crystal, symmetry, case, functional, remark, result, experiment
HfN (hafnium mononitride), No. 225, at 9 GPa, revPBE, -, total density of states (TDOS) at EF 0.306 states/eV per atom; average vF 10.77 10⁵ m/s, -
corundum-type indium(III) oxide, -, +1% biaxial strain in the (0001) plane, PBE+D3(BJ), -, theoretical minimum direct band gap 0.927 eV, "unstrained In2O3 (bixbyite, Ia-3): band gap = 2.9 eV (direct)"
InVC2, R3m, -, PET-OMat-S (machine-learned potential), -, polycrystalline shear modulus in the Voigt-Reuss-Hill approximation 40.89 GPa; Hill-averaged Young's modulus 111.3 GPa; elastic constant C11 213.0 GPa; elastic constant C12 118.8 GPa; elastic constant C13 82.85 GPa; elastic constant C33 205.7 GPa, -
CdZn2S3, No. 156, -, DFT (LDA), -, theoretical VBM–CBM gap 1.28 eV, -
AuAgPb3, C2, -, MACE-MPA-0 (machine-learned potential), -, atomic volume 26.8 Å³/atom, -
Hf4TiN5, No. 139, -, PET-MAD-S 1.6 (machine-learned potential), -, elastic constant C44 94.07 GPa; Hill-averaged Poisson ratio 0.260; longitudinal wave velocity of the polycrystalline aggregate 5.758 km/s; isotropic aggregate VS 3.279 km/s; θD from the mean sound velocity 483.6 K, -
HfMo5N6, No. 12, -, DFT (r2SCAN), doubtful: it includes the strain energy of another functional's geometry, formation energy -0.71 eV/atom, -
LuCdSn, F-43m, -, DFT (PBEsol), -, atomic volume 25.6 Å³/atom, -
PdSe (palladium(II) selenide), No. 225, -, MACE-MPA-0 (machine-learned potential), -, B0 105 GPa, -
19H-silicon carbide, No. 156, -1% biaxial strain in the (10-10) plane, DFT (PBE), -, c lattice constant 47.70 Å; ρ_calc 3.210 g/cm3; average nearest-neighbor distance 1.886 Å; minimum distance from Si to its nearest neighbors 1.885 Å; largest Si–ligand distance in the first coordination shell 1.895 Å; strain along the (10-10) plane normal 0.342 %, "unstrained SiC (hexagonal, P63mc): density = 3.21 g/cm³ (293 K); unstrained SiC (α, 19-layer, P3m1): a = 3.073, c = 47.75 Å"
Ti2Ru3Al3, No. 115, -0.8% biaxial strain in the (100) plane, DFT (PBE), -, c lattice constant 8.090 Å; ρ_calc 6.839 g/cm3; average nearest-neighbor distance 2.659 Å; minimum distance from Ti to its nearest neighbors 2.630 Å; largest Ti–ligand distance in the first coordination shell 2.930 Å; strain along the (100) plane normal 1.179 %, -
CuZn2GaSe4, No. 160, -1% biaxial strain in the (0001) plane, DFT (r2SCAN), -, atomic volume 22.4 Å³/atom, -
GaAl2N3, No. 164, -, DFT (PBE), -, atomic volume 8.9 Å³/atom, -
ZnSO4 (zinc sulphate), No. 216, at 3 GPa, DFT (PBEsol), -, atomic volume 19.0 Å³/atom, ZnSO4 (Pnma) at ambient pressure: volume = 11.55 Å³/atom (diffraction)
zinc-blende ZnSe, -, -, Stillinger-Weber (force field), without LO-TO splitting, highest phonon wavenumber at q = 0 (without LO–TO splitting) 338 cm⁻¹, "highest zone-centre phonon = 205 cm⁻¹ (zinc blende, powder, 300 K, Raman scattering)"
cubic potassium hexabromoosmate(IV), -, -, PET-OMat-S (machine-learned potential), -, atomic volume 32.6 Å³/atom, volume = 30.35 Å³/atom (diffraction)